Computed values

MACE-MPA-0 (machine-learned potential) gives tetragonal HfZrGa (P4/nmm, tetragonal) a compression modulus of 88 GPa.
r2SCAN gives monoclinic AgHgBi$_{2}$As$_{2}$ (Pm, monoclinic) an electronic density of states near the Fermi level (within about 0.2 eV) of 0.344 states/eV per atom.
In the lab, CuGaSe2 (I-42d) shows a = 5.6 Å (experimental value quoted from Hahn et al.) and a density of 5.56 g/cm³ (chalcopyrite). r2SCAN predicts that chalcopyrite CuGaSe$_{2}$ has a unit cell dimension a of 5.608 Å, a c-axis lattice parameter of 11.10 Å, a volumetric mass density of 5.542 g/cm^3, a nearest-neighbor distance averaged over all atoms of 2.414 Å, a d$_{min}$(Ga–first shell) of 2.432 Å and a longest Ga bond length in the first coordination shell of 2.432 Å.
PET-OMAD-S (machine-learned potential) gives La6P2Se3S (C2) a formation energy of -1.82 eV atom⁻¹.
HSE06 gives orthorhombic NaBO$_{2}$ (Cmc2$_{1}$, orthorhombic) (uniaxial ε_[010] = +3%, ε$_{⊥}$ = 0) a theoretical direct gap E$_{g}$,dir of 5.878 eV, a strain energy of 3.789 meV per atom and a uniaxial stress (+ tensile, − compressive) of 3.011 GPa.
HSE06 gives orthorhombic Eu$_{2}$NiPdZn$_{2}$Al$_{4}$ (Amm2, orthorhombic) a theoretical band gap E$_{g}$ of 0.00 eV.
In experiments on PtGe2 (Pnnm), a = 5.779, b = 6.197, c = 2.914 Å (diffraction, on the paper's own axes). r2SCAN gives orthorhombic PtGe$_{2}$ (Pnnm, orthorhombic) a unit cell dimension a of 5.763 Å, a lattice parameter b of 6.233 Å, a c-axis lattice parameter of 2.956 Å, a volumetric mass density of 10.64 g/cm^3, a nearest-neighbor distance averaged over all atoms of 2.505 Å and a d$_{min}$(Ge–first shell) of 2.498 Å.
r2SCAN predicts that CuInAl2Ga2O8 (Imm2) has an atomic volume of 10.4 Å3/atom.
r2SCAN gives trigonal ZnCd$_{2}$Hg$_{3}$Te$_{6}$ (P3m1, trigonal) (remark: doubtful) a κ$_{ph}$(300 K) perpendicular to the c axis of 1.233 W/mK.
PBEsol gives B3 BeS (ε_[001] = -2%, uniaxial) an atomic volume of 14.0 Å3/atom.
PBEsol gives monoclinic IrSnTe (P2$_{1}$/c, monoclinic) (biaxially strained by -4.5% in the (001) plane) a softest optical mode frequency at q = 0 (negative if unstable) of 67.04 cm⁻¹.
SevenNet-0 (machine-learned potential) gives tetragonal ZrVLi (P4/nmm, tetragonal) (at 2.5 GPa) (remark: doubtful: it relaxed to a cell whose proportions differ from the given one's by over 8%) an atomic volume of 17.6 Å3/atom.